Calculated properties

Si₃As₄ (P-43m) / r²SCAN+SOC / G_VRH: 46.61 GPa / VRH Young's modulus: 113.4 GPa / elastic modulus C11: 111.6 GPa / elastic modulus C12: 44.12 GPa / elastic modulus C44: 57.87 GPa
zinc metasilicate (Cm) / MACE-MPA-0 (machine-learned potential) (remark: doubtful: it relaxed to a cell whose proportions differ from the given one's by over 8%) / G_VRH: 29.12 GPa / VRH Young's modulus: 77.93 GPa / ν_H: 0.338 / longitudinal sound velocity v_l (polycrystalline): 5.305 km s⁻¹ / speed of sound (shear waves, polycrystal): 2.624 km s⁻¹ / elastic-constant Debye temperature T_D: 393.1 K
ScCu₂AlO₄ (P-3m1) / SevenNet-l3i5+D3(BJ) (machine-learned potential) / G_VRH: 50.46 GPa / VRH Young's modulus: 136.7 GPa / elastic modulus C11: 210.8 GPa / elastic modulus C12: 85.93 GPa / elastic modulus C13: 104.3 GPa / elastic modulus C33: 500.4 GPa
Ti₄CrN₅ (Immm) / SevenNet-0 (machine-learned potential) / G_VRH: 108.9 GPa / VRH Young's modulus: 289.1 GPa / ν_H: 0.327 / longitudinal sound velocity v_l (polycrystalline): 8.812 km s⁻¹ / speed of sound (shear waves, polycrystal): 4.470 km s⁻¹ / elastic-constant Debye temperature T_D: 703.1 K
Mn₂PI (P-6m2) / PET-OMat-S (machine-learned potential) (remark: not the ground state) / G_VRH: 14.64 GPa / VRH Young's modulus: 34.97 GPa / elastic modulus C11: 52.80 GPa / elastic modulus C12: 3.97 GPa / elastic modulus C13: -6.08 GPa / elastic modulus C33: 84.39 GPa
zinc tetraphosphide (P2₁/c) / PBEsol / G_VRH: 37.43 GPa / VRH Young's modulus: 94.98 GPa / ν_H: 0.269 / longitudinal sound velocity v_l (polycrystalline): 5.782 km s⁻¹ / speed of sound (shear waves, polycrystal): 3.251 km s⁻¹ / elastic-constant Debye temperature T_D: 412.9 K
hafnium disulfide (Pa-3) / PBE+D3(BJ) / G_VRH: 40.56 GPa / VRH Young's modulus: 108.8 GPa / ΔE vs. 1T structure: 242.6 meV/atom / ν_H: 0.341 / longitudinal sound velocity v_l (polycrystalline): 5.031 km s⁻¹
1T-zirconium diselenide (P-3m1), cell parameters taken from SnSe₂ / SevenNet-l3i5+D3(BJ) (machine-learned potential) / G_VRH: 17.38 GPa / VRH Young's modulus: 42.63 GPa / elastic modulus C11: 83.38 GPa / elastic modulus C12: 20.79 GPa / elastic modulus C13: 7.67 GPa / elastic modulus C33: 29.16 GPa
AsPTe3 (C2/m) / PBE+D3(BJ) / G_VRH: 26.62 GPa / VRH Young's modulus: 63.91 GPa / ν_H: 0.200
Co₂Ni₃Cu₃ (P4mm) / EAM (force field) / G_VRH: 66.08 GPa / VRH Young's modulus: 172.7 GPa / elastic modulus C11: 271.6 GPa / elastic modulus C12: 63.06 GPa / elastic modulus C13: 122.4 GPa / elastic modulus C33: 182.4 GPa
RuGa₂ (Fddd), cell parameters taken from RuAl₂ / MACE-MPA-0 (machine-learned potential) / G_VRH: 91.72 GPa / VRH Young's modulus: 241.6 GPa / ν_H: 0.317 / longitudinal sound velocity v_l (polycrystalline): 5.966 km s⁻¹ / speed of sound (shear waves, polycrystal): 3.087 km s⁻¹ / elastic-constant Debye temperature T_D: 428.6 K; vs observed: unstrained RuGa2 (orthorhombic TiSi2 type, Fddd): Debye temperature 450 K (ceramic, from elastic constants, ultrasonic pulse echo)
LiBiSn₂O₆ (P4/mmm) / MACE-MPA-0 (machine-learned potential) / G_VRH: 67.12 GPa / VRH Young's modulus: 175.2 GPa / elastic modulus C11: 274.1 GPa / elastic modulus C12: 76.48 GPa / elastic modulus C13: 94.14 GPa / elastic modulus C33: 271.6 GPa